Formula & Space group & System & Theory & Remark & Result & observed \\
\hline
Al$_{3}$As$_{2}$Sb & No. 156 & uniaxial strain ε = +1.5% along [0001] & HSE06@PBE & - & calculated min. direct gap 1.290 eV & - \\
B1 lithium chloride & - & uniaxial strain ε = -1.6% along [001] & GGA-PBEsol & - & V/N 16.1 Å^3/atom & unstrained LiCl (Fm-3m): volume 17.00 Å³/atom (diffraction) \\
HfSn3O8 & Pmmm & at 3 GPa & GGA-PBEsol & - & a-axis length 3.533 Å; lattice constant b 5.049 Å; cell length c 7.214 Å; mass per unit volume 8.551 g/cm^3; average nearest-neighbour interatomic distance 2.174 Å; shortest O nearest-neighbour distance 2.173 Å & - \\
ordered Sc$_{0.75}$Ga$_{0.25}$N & No. 12 & - & GGA-PBEsol & doubtful & mean high-frequency relative permittivity 10.13 & - \\
NbP & I41md & -3% uniaxial strain along [110] & WC & - & V/N 15.5 Å^3/atom & - \\
La$_{2}$LuScO$_{6}$ & No. 187 & - & GGA-PBEsol & - & harmonic average of the effective mass of holes over crystal directions 2.249 m₀; G$_{Hill}$ 60.94 GPa; isotropic Young's modulus in the Voigt–Reuss–Hill (VRH) scheme 160.2 GPa; c$_{11}$ 226.4 GPa; c$_{12}$ 121.4 GPa & - \\
Sc2Ge2Se5 & P-3m1 & - & optB88-vdW & - & electron band mass 0.28 m₀ & - \\
rock-salt TlCl & Fm-3m & - & SCAN & - & energy relative to the CsCl-type phase 5.03 meV/atom & - \\
ordered Ge$_{0.5}$Si$_{2.5}$N$_{4}$ & No. 6 & (100) plane strained biaxially by -2.4% & r2SCAN meta-GGA & - & static dielectric constant 7.9 & - \\
h-BN-type magnesium oxide & - & 12 GPa & r2SCAN meta-GGA & - & lowest optical phonon frequency at Γ (imaginary shown as negative) 312.1 cm-1 & - \\
wurtzite aluminum nitride & - & uniaxial strain ε = +1.2% along [11$\bar{2}$0] & HSE06@PBE & - & calculated band gap 5.29 eV & unstrained AlN (wurtzite, P63mc): band gap 6.2 eV (300 K, direct) \\
Li$_{4}$NbZn$_{3}$O$_{8}$ & No. 166 & - & GGA-PBEsol & - & V/N 9.4 Å^3/atom & - \\
Ge2HfSnO6 & P4/m & - & GGA-PBEsol & doubtful & harmonic average of the effective mass of holes over crystal directions 6.250 m₀ & - \\
body-centered cubic molybdenum & - & - & GGA-PBE & - & V/N 15.8 Å^3/atom & volume 15.58 Å³/atom (diffraction) \\
B$_{2}$NSb & No. 187 & in the B$_{2}$NAs lattice & mBJ & - & calculated band gap 0.31 eV & - \\
MnFe$_{4}$Co$_{3}$ & No. 35 & (001) plane strained biaxially by +1.5% & GGA-PBE & - & V/N 11.6 Å^3/atom & - \\